Simulation summary

Y3Mn8C6 in Fmmm by GGA-PBE -> lattice constant a 5.043 Å, b 9.319 Å, unit-cell parameter c 16.12 Å
tetragonal LaB2C2 in #127, under uniaxial strain of +0.5% in the [110] direction by GGA-PBEsol -> average volume per atom 11.4 Å³/atom [measured: unstrained LaB2C2 (P4/mbm): volume 11.55 Å³/atom (diffraction)]
monoclinic ordered Cd0.25Zn0.75Se0.5Te0.5 in #6, P = 0.5 GPa by HSE06@PBE -> computed bandgap 1.41 eV
monoclinic PtMgSe2 in #12 by GGA-PBE -> average of the 2 shortest interatomic distances from the Mg site 2.820 Å
W7Mo in P-4m2, +3% uniaxial strain along [110], other dimensions held by r²SCAN -> D(E) averaged from about 0.2 eV below to about 0.2 eV above EF 0.322 states/eV per atom, strain-induced change in total energy 20.41 meV per atom, uniaxial stress σ (positive in tension) 13.09 GPa
K2TaSbO6 in Fm-3m by r²SCAN (remark: doubtful) -> harmonic average of the effective mass of holes over crystal directions 1.378 m_e
TiSnF8, sheet, under an in-plane biaxial strain of +1% by GGA-PBE -> average nearest-neighbor distance 1.894 Å, vertical distance between the top and bottom atoms 3.792 Å, min. F–1NN distance 1.780 Å, longest F–neighbour distance in the first coordination sphere 2.109 Å
trigonal TiSnSe4 in #156, P = 1.5 GPa by PBE+D3(BJ) -> average volume per atom 22.5 Å³/atom
Sr2Cu2VO5 in Immm by r²SCAN -> largest on-site spin moment 1.470 μ_B
monoclinic ordered BiSbSe1.5Te1.5 in #8 by PET-MAD-S 1.6+D3(BJ) (machine-learned potential) -> bulk modulus K 32 GPa
trigonal In6P3As2Sb in #156 by MACE-MPA-0+D3(BJ) (machine-learned potential) -> lowest zone-center optical phonon frequency (negative if imaginary) 24.07 cm^-1
orthorhombic Pb3Cd3STe5 in #47 by GGA-PBE -> E_f -0.30 eV atom⁻¹
tetragonal BaAl2HfO6 in #123 by MACE-MPA-0 (machine-learned potential) -> bulk modulus K 180 GPa
VSeTe, sheet by AM05 -> net spin moment 0.33 μB/atom
cubic Ta in #225 by LDA -> D(E) averaged from about 0.2 eV below to about 0.2 eV above EF 1.205 states/eV per atom, ⟨vF⟩ 5.822 10⁵ m/s, E − E_bcc 287.2 meV per atom
In5AlSb6 in P3m1 by GGA-PBEsol -> E_f -0.07 eV atom⁻¹
orthorhombic ordered Hf0.5Zr0.5O2 in #59 by PET-OMAD-S+D3(BJ) (machine-learned potential) -> average volume per atom 10.8 Å³/atom
tetragonal GeSb2Se4 in #119 by r²SCAN -> lattice constant a 5.698 Å, unit-cell parameter c 11.26 Å, D_calc 5.742 g/cc, average nearest-neighbor distance 2.818 Å
hexagonal CsCdBr3 in #194 by GGA-PBEsol -> lattice constant a 7.619 Å, unit-cell parameter c 6.705 Å, D_calc 4.779 g/cc, average nearest-neighbor distance 2.977 Å [measured: a = 7.681, c = 6.726 Å, density 4.77 g/cm³ (hexagonal)]
cubic ordered Al2Mg0.5Zn0.5O4 in #216, +1% isotropic strain within the (111) plane by SevenNet-l3i5 (machine-learned potential) -> average volume per atom 9.9 Å³/atom
wurtzite BeO, under uniaxial strain of +1.6% in the [0001] direction by GGA-PBEsol -> εs 7.2 [measured: unstrained BeO (wurtzite, P63mc): static permittivity 6.5 (293 K, at 1 MHz)]
tetragonal Ti2Mo2CN in #119 by GGA-PBE -> D(E) averaged from about 0.2 eV below to about 0.2 eV above EF 0.823 states/eV per atom
GaAlB2N4 in Cm, -3% uniaxial strain along [001] by PBE0@PBE -> computed lowest direct band-gap energy E_dir 6.156 eV
rhombohedral TaRe3S4Te4 in #160 by PET-MAD-S 1.6 (machine-learned potential) -> E_f -0.58 eV atom⁻¹